Calculated properties

Compound & Space group & System & Functional & Computed band gap [eV] & experimental value \\
\hline
(11-20)-oriented trigonal Al2InSb3 surface & #156 & 4.4 Å thick film & PBE & 1.32 & - \\
(100)-oriented tetragonal AgSrSeF surface & #129 & 6.3 Å thick film & PBEsol & 0.55 & - \\
rhombohedral In2TeSe & #160 & atomically thin sheet, 3-layer stack & PBE+D3(BJ) & 0.54 & - \\
(11-20)-oriented trigonal NbVN2 surface & #156 & 6.2 Å thick film & PBE & 0.00 & - \\
InScYN3 & - & thin film exposing the (010) face, roughly 7 angstroms thick, using the ordered phase's crystallographic axes & HSEsol & 2.24 & - \\
Janus SnSSe & - & atomically thin sheet, 2-layer stack & HSE06@PBE & 1.50 & SnSSe (alloy, P-3m1): band gap = 1.59 eV (nanostructure, diffuse reflectance) \\
(100)-oriented tetragonal sodium tetraselenophosphate surface & #114 & 11.1 Å thick film & PBE0@PBE & 3.17 & - \\
(010)-oriented orthorhombic TiZr2HfN2 surface & #38 & 11.5 Å thick film & PBE & 0.00 & - \\
rhombohedral SnGe4SeTe4 & #160 & - & HSE06 & 0.69 & - \\
rhombohedral GeBiSbTe4 & #160 & - & HSE06 & 0.78 & GeBiSbTe4 (trigonal, R-3m): band gap = 0.2 eV \\
trigonal Nb3Sr2BaO9 & #164 & - & PW91 & 0.00 & - \\
Au & Fm-3m & (001) surface, 4.1 Å film & optB88-vdW & 0.00 & bulk Au (Fm-3m): band gap = 0 eV (a metal, no gap) \\
vanadium disilicide & - & thin film exposing the (001) face, thickness ≈ 10 Å, Ta substituted for the outermost V & LDA & 0.00 & - \\
wurtzite carborundum & - & - & HSE03 & 2.95 & band gap = 3.2 eV (2H) \\
(111)-oriented L12 Zn3Nb surface & #221 & 4.5 Å thick film & PBEsol & 0.00 & - \\
tetragonal Pt8SiGe3 & #139 & - & PBE & 0.00 & - \\